According to PBEsol, monoclinic silver chromium manganese oxide (AgCrMn$_{3}$O$_{8}$) (C2/m, no. 12) has a net magnetization of 0.00 μB per atom.
At the PBE level, orthorhombic V$_{3}$GeTe$_{5}$Se (Fmm2, no. 42) shows an average electron effective mass of 0.50 m_e.
At the PBE level, cubic CsPbF$_{3}$ (Pm-3m, no. 221) shows a hole effective mass m$_{h}$* harmonically averaged over directions of 0.332 m_e.
At the WC level, monoclinic Co$_{5}$Pd$_{3}$ intermetallic (C2/m, no. 12) (-4.5% axial strain in the [010] direction) shows a calculated band gap of 0.00 eV.
At the rSCAN level, Sb (Pm-3m) (at 4.5 GPa) shows a volume per atom of 27.6 A^3/atom. In experiments on Sb (Pm-3m) at ambient pressure, the volume is 31.55 Å³/atom (diffraction).
According to PBEsol, a nanosheet of LuNbS6 (in-plane uniaxial ε = +3%, ⊥ shortest lattice translation) has a workfunction of 5.85 eV.
According to PBEsol, Cu2ClI (P3m1) has a lattice constant a of 3.993 Å, a length of lattice vector c of 6.513 Å, a density of 5.343 g/cm³ and a mean distance to the closest neighbouring atom of 2.369 Å.
According to PBE+D3(BJ), triclinic vanadium oxide (V$_{2}$O$_{5}$) (P-1, no. 2) (remark: doubtful) has a hole effective mass m$_{h}$* harmonically averaged over directions of 3.073 m_e.
At the LDA level, orthorhombic Ba$_{3}$SrBi$_{2}$ intermetallic (Immm, no. 71) (ε$_{biax}$ = -0.75% in the (010) plane) shows a calculated band gap of 0.00 eV.
At the PBE level, α-Ti (under an applied pressure of 12 GPa) shows a DOS near E$_{F}$ (about ±0.2 eV) of 1.003 states/eV per atom and an average band velocity magnitude at E$_{F}$ of 2.873 10⁵ m/s.
According to r2SCAN, rhombohedral Cu$_{2}$Ti$_{3}$TeP$_{6}$O$_{24}$ (R3, no. 146) (ε$_{biax}$ = +1.5% in the (0001) plane) has an out-of-plane strain normal to (0001) of -1.602 %.
At the EAM (force field) level, monoclinic CoAg intermetallic (P2/m, no. 10) (remark: without LO-TO splitting) shows a top zone-centre optical mode of 246 cm⁻¹.
At the PBEsol level, rhombohedral Si$_{3}$Ge$_{7}$ (R3m, no. 160) shows an average electron effective mass of 0.26 m_e.
According to PBEsol, InGaAl2N4 (Cm) has a formation energy of -0.84 eV/atom.
According to PBE, Ba2LaRuO6 (R-3) (pressure: 10 GPa) has a lattice constant a of 6.003 Å, a length of lattice vector c of 14.37 Å, a density of 6.783 g/cm³, a mean distance to the closest neighbouring atom of 2.136 Å, a minimum distance from O to its nearest neighbors of 1.946 Å and a longest O–neighbour distance in the first coordination sphere of 1.946 Å.
According to LDA, trigonal FeCoNi intermetallic (P3m1, no. 156) (+1% axial strain in the [0001] direction) has a DOS near E$_{F}$ (about ±0.2 eV) of 1.452 states/eV per atom, an average band velocity magnitude at E$_{F}$ of 2.330 10⁵ m/s, a near-E$_{F}$ spin polarization of -35.21 % and a largest on-site spin moment of 2.047 μ_B.
According to PBE, wurtzite ZnS (P6$_{3}$mc, no. 186) (remark: without LO-TO splitting) has a top zone-centre optical mode of 322 cm⁻¹. In the lab, ZnS (F-43m) shows a highest zone-centre phonon of 276.9 cm⁻¹ (inelastic neutron scattering at room temperature).
According to HSEsol, hexagonal Ge$_{3}$Si (P6$_{3}$mc, no. 186) has a calculated band gap of 0.69 eV.
At the PBE level, Nb6AsP5 (C2) (+2% uniaxial strain along [100]) shows a longest As–neighbour distance in the first coordination sphere of 2.610 Å and a mean transverse strain ε$_{trans}$ of -0.477 %.
At the r2SCAN level, an ultrathin sheet of Hf$_{2}$S$_{3}$Se (+3% in-plane uniaxial strain perpendicular to the shortest lattice vector) shows a conduction band minimum below the vacuum level of 4.95 eV.
According to PBE, tetragonal GeSi$_{9}$ (I-4, no. 82) (ε$_{biax}$ = -1.6% in the (001) plane) has a calculated band gap of 0.39 eV.
At the LDA level, tetragonal ScTaPd$_{6}$ intermetallic (P4/mmm, no. 123) (uniaxially strained by +4.5% along [001], zero transverse strain) (remark: doubtful) shows a DOS near E$_{F}$ (about ±0.2 eV) of 0.240 states/eV per atom.
According to PBEsol0, trigonal scandium yttrium aluminum oxide (ScYAl$_{2}$O$_{6}$) (P-3m1, no. 164) (ε$_{biax}$ = -3% in the (0001) plane) has a calculated band gap of 6.43 eV.
According to PBE, an ultrathin sheet of WSSe (under an in-plane biaxial strain of +1%) has a strain energy of 3.032 meV/atom and an average in-plane stress (tensile positive) of 1.520 N/m.
According to HSEsol, an ultrathin sheet of tin magnesium oxide (SnMgO$_{2}$) (uniaxial strain of +3% parallel to the shortest primitive vector) (remark: doubtful) has a conduction band minimum below the vacuum level of 1.12 eV.
At the GFN1-xTB (tight binding) level, triclinic Sn$_{2}$Si$_{4}$CGe$_{5}$ (P1, no. 1) shows a Debye temperature Θ$_{D}$ from the average sound velocity of 317.0 K.
According to non-SCC DFTB (tight binding), orthorhombic SiO$_{2}$ (Fddd, no. 70) (+0.5% axial strain in the [100] direction) has a volume per atom of 13.1 A^3/atom. Measurements on unstrained SiO2 (P3121) find a volume of 12.56 Å³/atom (diffraction).
According to PET-OMAD-S (machine-learned potential), WMoB4 (R-3m) has a lowest zone-centre optic mode frequency (negative when imaginary) of 103.3 cm⁻¹.
According to r2SCAN, ZrMoN2 (P-3m1) (P-3m1 order with 8% unlike pairs) has a volume per atom of 11.2 A^3/atom.
According to LDA, a sheet of SnI2 (on the lattice of GeI2) has an average electron effective mass of 0.23 m_e.
According to PBEsol, orthorhombic InAlPAs (Pmm2, no. 25) (ε$_{biax}$ = -4.5% in the (001) plane) has a longest P–neighbour distance in the first coordination sphere of 2.513 Å and an out-of-plane strain normal to (001) of 4.710 %.
At the PBEsol level, cubic La$_{2}$MgTl intermetallic (Fm-3m, no. 225) shows a DOS near E$_{F}$ (about ±0.2 eV) of 0.972 states/eV per atom and an average band velocity magnitude at E$_{F}$ of 2.388 10⁵ m/s.